DFT results

TiO2 (R3m) | MS2 | calculated band gap 0.85 eV [experimental value: TiO2 (tetragonal): band gap 3.1 eV]
Ag2AsBiSc4Se4 (C222) | DFT (LDA) | volume per atom 27.2 Å3/atom
Al2In4N3Sb3 (P3m1) | hybrid DFT (HSE06) | DOS within ~0.4 eV of E_F 0.143 states/eV per atom
AgCsKSb (P21/m), under biaxial strain of -3.6% in the (001) plane | DFT (PBEsol) (remark: without LO-TO splitting) | highest phonon wavenumber at q = 0 (without LO–TO splitting) 200 1/cm
Cd4Mg2SSeTe4 (Cm) | DFT (PBEsol) | bulk modulus B_0 42 GPa
A15 IrV3, uniaxial strain ε = +1.5% along [001] | hybrid DFT (HSE06) | volume per atom 13.4 Å3/atom [experimental value: unstrained IrV3 (Pm-3n): volume 13.70 Å³/atom (diffraction)]
A15 Mo3Sn (Pm-3n) | DFT (LDA) | E_form 0.01 eV/atom
BaGa2MgZn2 (P-3m1) | DFT (PBEsol) | bulk modulus B_0 52 GPa
InGa2Al2As5 (I-4m2), -1.5% uniaxial strain along [110] | GFN1-xTB (tight binding) | volume per atom 23.3 Å3/atom
ordered Zr0.5Ti0.5S3 (Pm), applied [010]–[001] shear of +3.6% | DD-RSH-CAM | calculated E_g (direct) 1.671 eV
InAlSb2 (P-4m2), +1.6% biaxial strain in the (001) plane, other dimensions held | LAK | calculated E_g (direct) 0.546 eV
BaHN (I4mm) | DFT (PBEsol) | calculated band gap 1.56 eV
AuCuMgSn (F-43m) | PET-OMat-S (machine-learned potential) (remark: without LO-TO splitting) | highest phonon wavenumber at q = 0 (without LO–TO splitting) 192 1/cm
gold(I) cyanide (AuCN) (P6mm) | HSE06+D3(BJ) | calculated band gap 1.64 eV
antiperovskite AuCa3N, under uniaxial strain of +2.4% in the [001] direction, other dimensions fixed | DFT (r2SCAN) | average nearest-neighbor distance 2.614 angstrom | minimum distance from Ca to its nearest neighbors 2.403 angstrom | first-shell Ca bond distance (max.) 2.461 angstrom
NbS4Y (I41/a) | DFT (PBEsol) (remark: doubtful) | average high-frequency dielectric constant 10.57 | direction-averaged n(0) 3.251